First-principles data

We ran HSE06 on Na2SrBi3ReO13 (space group P-3) and found that its theoretical least direct gap is 2.78 eV and its theoretical band gap with spin-orbit coupling is 2.72 eV.
When Y3GaO6 (space group No. 36) is calculated with HSE06, the theoretical band gap is 5.45 eV. Experimentally, it has a band gap of 5.49 eV (powder, UV-visible absorption).
We ran r2SCAN+rVV10 on Cs2ZrSnTe4 (space group Pbcm) and found that its theoretical least direct gap is 1.02 eV.
We ran HSE06 on Mg38GeO40 (space group No. 6) and found that its volume is 9.4 Å³/atom.